EAM (force field) predicts that AgAl5MoW (#123) has a mean atomic volume of 17.0 Å³/atom.
r²SCAN predicts that rock-salt SnTe has a mean atomic volume of 32.4 Å³/atom. When SnTe (Fm-3m) is measured, the volume is 31.11 Å³/atom (diffraction).
MACE-MPA-0 (machine-learned potential) predicts that PbTe2Zn (#166) has a mean atomic volume of 29.2 Å³/atom.
LDA predicts that ordered In0.5Ga0.5Se (#23) has a mean atomic volume of 23.4 Å³/atom.
PBEsol gives Bi2HgSi (#156) (P = 4.5 GPa) a mean atomic volume of 30.9 Å³/atom.
CHGNet 0.3.0 (machine-learned potential) predicts that Ag4AlCu3 (#25) ((100) in-plane biaxial strain of +1%) has a mean atomic volume of 15.5 Å³/atom.
WC gives cubic BaO3Zr (#221) a mean atomic volume of 14.6 Å³/atom. Experimentally, it has a volume of 14.73 Å³/atom (diffraction).
rev-vdW-DF2 predicts that Pt3SSe7Ta (#156) has a mean atomic volume of 21.3 Å³/atom.
r²SCAN+D3(BJ) predicts that HNaO5Ti2 (#8) has a mean atomic volume of 11.1 Å³/atom.
GFN1-xTB (tight binding) predicts that ordered Ge0.25Si0.75 (#25) (P = 1 GPa) has a mean atomic volume of 22.3 Å³/atom.
PET-OMAD-S (machine-learned potential) predicts that C4PbSi3 (#38) (atomic ordering with Pm symmetry) has a mean atomic volume of 12.1 Å³/atom.
PBE gives C40 NbSi2 a mean atomic volume of 14.7 Å³/atom. When NbSi2 (P6222) is measured, the volume is 14.60 Å³/atom (diffraction).
LDA gives KLi2PS4 (#121) a mean atomic volume of 19.9 Å³/atom.
PBEsol predicts that ordered In0.5Al0.5P (#156) ((11-20) in-plane biaxial strain of -1%) has a mean atomic volume of 22.5 Å³/atom.
r²SCAN predicts that AlIn5N6 (#157) has a mean atomic volume of 14.6 Å³/atom.
PET-MAD-S 1.6 (machine-learned potential) predicts that HfP2Zn (#160) (P = 2 GPa) has a mean atomic volume of 21.9 Å³/atom.
PBE+U gives C2CoFeO6 (#2) a mean atomic volume of 9.9 Å³/atom.
PBE gives Si4TiW (#22) a mean atomic volume of 13.9 Å³/atom.
PBE+D3(BJ) predicts that AlB5N6 (#189) (-3% [1-100] uniaxial strain) has a mean atomic volume of 9.3 Å³/atom.
PET-OMAD-S (machine-learned potential) predicts that S6Sn3Te2Zr (#8) ((001) in-plane biaxial strain of +2.4%) has a mean atomic volume of 26.4 Å³/atom.
MACE-MPA-0 (machine-learned potential) predicts that CdCu2Se4Si (#82) has a mean atomic volume of 23.4 Å³/atom.
MACE-MPA-0 (machine-learned potential) predicts that ordered Ga0.25Al0.75S (#121) has a mean atomic volume of 21.8 Å³/atom.
SevenNet-0 (machine-learned potential) predicts that Al2LuO6Sc (#155) has a mean atomic volume of 9.9 Å³/atom.
PBEsol gives Ge3SiO8 (C2) a mean atomic volume of 14.6 Å³/atom.